First-principles data

When IrAsS (space group #31) is calculated with PET-MAD-S 1.6 (machine-learned potential), the volume is 17.0 Å³/atom.
We ran r2SCAN on Ni2Cu5 (space group #166) and found that its density of states within about 0.2 eV of the Fermi level is 0.507 states/eV per atom.
We ran r2SCAN on ZnCdGaAl3O8 (space group R3m) and found that its mean electron effective mass is 0.32 m_e.
We ran LDA on MoReS2Te2 (space group #187) (at 6 gigapascals) and found that its density of states within about 0.2 eV of the Fermi level is 0.482 states/eV per atom.
When SrRu2As2 (space group #139) is calculated with PET-OMAD-S (machine-learned potential) (remark: without LO-TO splitting), the highest zone-center phonon frequency is 276 cm-1.
We ran LDA on VNbCN (space group #25) and found that its volume is 11.2 Å³/atom.
When a two-dimensional crystal of AsI3 is calculated with PBE, the hole mass (harmonic mean over directions) is 1.386 m_e.
When WS2 (space group P63/mmc) (+3% biaxial strain in the (0001) plane) is calculated with HSE06, the calculated band gap is 1.12 eV. When unstrained WS2 (2H, P63/mmc) is measured, the band gap is 1.4 eV (bulk, indirect).
We ran LAK on CoNiIn (space group #156) and found that its calculated band gap is 0.00 eV.
We ran rigid-ion Morse (force field) on Mg3ZnSn2O8 (space group #166) (+0.8% strain applied along the [0001] axis) and found that its volume is 11.6 Å³/atom.
When Hf2TiSiO8 (space group #119) is calculated with revPBE, the mean electron effective mass is 1.64 m_e.
We ran revPBE on BaSrPb2O6 (space group #65) (remark: doubtful: it includes the strain energy of another functional's geometry) and found that its formation energy is -1.51 eV/atom.
We ran PBE on TaNb2AsP2 (space group #8) (under uniaxial strain of +2% in the [100] direction, other dimensions fixed) and found that its mean distance to the nearest neighbour is 2.569 Å, its shortest distance from Ta to its first shell of neighbours is 2.564 Å and its longest distance from Ta to its first shell of neighbours is 2.655 Å.
We ran PBE on Nb (space group Fm-3m) (remark: doubtful: the cell is unstable against strain in DFT) and found that its elastic constant C11 is -16.43 GPa, its elastic constant C12 is 255.3 GPa and its elastic constant C44 is -52.40 GPa.
When Re4S3Se5 (space group P3m1) is calculated with PBE+D3(BJ), the density of states within about 0.4 eV of the Fermi level is 0.677 states/eV per atom.
We ran MACE-MPA-0 (machine-learned potential) on TmSb (space group Fm-3m) and found that its volume is 28.9 Å³/atom. In the lab, TmSb (Fm-3m) shows a volume of 28.14 Å³/atom (diffraction).
When ZrV3N4 (space group #221) is calculated with PBEsol, the bulk modulus is 308 GPa.
When a two-dimensional crystal of CdHgBr4 (uniaxial strain of +1.6% in the sheet plane, transverse to the shortest primitive vector) is calculated with r2SCAN, the calculated smallest direct gap is 2.648 eV.
We ran PBE on WMoN2 (space group #194) ((0001) biaxial strain, ε = -1.5%) and found that its strain normal to the (0001) plane is 0.830 %.
When Tm9Ni7Zn12In2 (space group #225) is calculated with PBE, the lattice constant a is 13.13 Å.
When HgZnPI (space group #25) ((001) biaxial strain, ε = -2%) is calculated with HSE06@PBE, the calculated smallest direct gap is 2.043 eV.
We ran PET-MAD-S 1.6 (machine-learned potential) on In2AlSb3 (space group #156) and found that its volume is 33.1 Å³/atom.
When cubic BaF2 is calculated with PBE, the density is 4.778 g/cm³, the mean distance to the nearest neighbour is 2.705 Å, the lattice constant a is 6.246 Å and the mean distance from the Ba site to its 8 nearest neighbours is 2.705 Å. Experiment gives it a density of 4.893 g/cm³ (CaF2 type) and a = 6.19 Å.
We ran PBEsol on CuCd3Zn4O8 (space group #8) and found that its formation energy is -1.12 eV/atom.
We ran r2SCAN on PbAl2ZrO6 (space group #121) and found that its lattice constant a is 5.229 Å, its lattice constant c is 7.568 Å, its density is 7.196 g/cm³, its mean distance to the nearest neighbour is 1.995 Å, its shortest distance from Zr to its first shell of neighbours is 2.131 Å and its longest distance from Zr to its first shell of neighbours is 2.131 Å.
When TmCr2Fe10 (space group #71) is calculated with PBE, the lattice constant a is 4.657 Å, the lattice constant b is 8.306 Å and the lattice constant c is 8.397 Å.
When Al3AsSb2 (space group I-4m2) is calculated with rSCAN, the formation energy is -0.36 eV/atom.
We ran PET-OMat-S (machine-learned potential) on Mg2ZnO3 (space group #156) ((0001) biaxial strain, ε = -1.6%) and found that its volume is 12.1 Å³/atom.
When Si2GeSb4 (space group P21/m) is calculated with MACE-MPA-0 (machine-learned potential), the volume is 32.4 Å³/atom.
We ran HSE06@PBE on Hf2Si3C5 (space group #156) ((11-20) biaxial strain, ε = +2%) and found that its calculated band gap is 1.83 eV.
When HfTiV2O8 (space group #8) ((010) biaxial strain, ε = +1.2%) is calculated with PBEsol, the longest distance from Hf to its first shell of neighbours is 2.148 Å and the strain normal to the (010) plane is -0.808 %.
When LuAg2In (space group #225) is calculated with PBE, the density of states within about 0.2 eV of the Fermi level is 0.358 states/eV per atom and the mean Fermi velocity is 7.696 10⁵ m/s.